First-principles data

rVV10 gives ScNbZr2F6 (space group Amm2) a V/N of 16 Å^3/atom. PET-OMat-S (machine-learned potential) predicts that LaAs2FeO6 (space group R3m) has a Voigt–Reuss–Hill shear modulus of 16.45 GPa, a Hill Young's modulus EH of 45.67 GPa, a Poisson's ratio (Hill) of 0.388, a longitudinal sound speed in the polycrystalline material of 4.613 km/s, a transverse wave speed cT in a polycrystalline solid of 1.973 km/s and an elastic-constant Debye temperature TD of 256.6 K. DFT (PBE) gives CaSb2TiS6 (space group R3) (remark: doubtful) an effective mass of electrons of 1.55 m₀. EAM (force field) gives Co2Ni3Cu3 (space group P4mm) a C44 of 95.36 GPa, a Poisson's ratio (Hill) of 0.306, a longitudinal sound speed in the polycrystalline material of 5.161 km/s, a transverse wave speed cT in a polycrystalline solid of 2.727 km/s and an elastic-constant Debye temperature TD of 404.2 K. MACE-MPA-0 (machine-learned potential) gives GaAlSb2 (space group P3m1) ((11-20) biaxial strain, ε = +1%) (remark: without LO-TO splitting) a top zone-centre optical mode of 274 cm-1. DFT (PBE) predicts that Sb2Se8I (space group I422) has a N(E) within ~0.4 eV of EF of 0.419 states/eV per atom. vdW-DF2 predicts that Si2CO6 (space group C222) (remark: doubtful: it includes the strain energy of another functional's geometry) has an E_form of -2.1 eV per atom. DFT (PBEsol) predicts that HfN (space group P63/mmc) (relaxed from the NiAs structure type) has an E_form of -1.6 eV per atom. When HfN (B1, Fm-3m) is measured, the formation enthalpy is -88.2 kcal/mol, or -1.91 eV/atom (298 K). DFT (PBEsol) gives HfTiN (space group Cmmm) a N(E) within ~0.2 eV of EF of 0.459 states/eV per atom. DFT (PBEsol) predicts that HgMn3Te4 (space group P-3m1) (spin polarisation off) has a N(E) within ~0.4 eV of EF of 1.126 states/eV per atom. PET-OMat-S (machine-learned potential) predicts that Na2O (space group Fm-3m) (+2.4% biaxial strain in the (110) plane, other dimensions held) has a strain energy Es of 5.265 meV per atom and a direction-averaged in-plane stress σip (positive for tension) of 2.256 GPa. vdW-DF-cx predicts that Au3InSb (space group P2/m) (+1.5% strain applied along the [001] axis) has a N(E) within ~0.2 eV of EF of 0.355 states/eV per atom. CHGNet 0.3.0 (machine-learned potential) gives cubic perovskite BaTiO3 a V/N of 13 Å^3/atom. When it is measured, the volume is 13.14 Å³/atom (298 K, diffraction). vdW-DF-C09 gives Ga3Al3N4P2 (space group Cm) an E_form of -0.8 eV per atom. MACE-MPA-0 (machine-learned potential) predicts that PbRu3O8 (space group C2/m) (-1% strain applied along the [001] axis) has a V/N of 12 Å^3/atom. rigid-ion Morse (force field) predicts that GeSi2O6 (space group C222) ((100) biaxial strain, ε = +2.4%) has a V/N of 15 Å^3/atom. DFT (PBEsol) predicts that InGa2As3 (space group I-4m2) ((001) biaxial strain, ε = -0.8%) has a strain energy Es of 1.038 meV per atom and a direction-averaged in-plane stress σip (positive for tension) of -0.795 GPa. SCAN gives VTa2CN2 (space group P3m1) (remark: doubtful: it includes the strain energy of another functional's geometry) an E_form of -0.9 eV per atom. PBE+U gives LaGdCr2O6 (space group P4/mmm) a V/N of 12 Å^3/atom. WC predicts that Ba3HfTi2O9 (space group Pmm2) (biaxially strained by +1.6% in the (001) plane, cell otherwise fixed) (remark: doubtful) has a reciprocal of the direction-averaged inverse hole effective mass of 1.232 m₀. GFN1-xTB (tight binding) gives 413 MAX phase Ti4AlN3 ((0001) biaxial strain, ε = +1%) a strain energy Es of 2.376 meV per atom and a direction-averaged in-plane stress σip (positive for tension) of 3.506 GPa. PET-OMat-S (machine-learned potential) predicts that RbGeI3 (space group Pm-3m) has an E_form of -0.9 eV per atom. PET-OMat-S (machine-learned potential) gives In2Ga3Sb5 (space group R3m) a C44 of 19.56 GPa. MACE-MPA-0 (machine-learned potential) predicts that GeSi4C4Sn (space group Imm2) has a V/N of 13 Å^3/atom.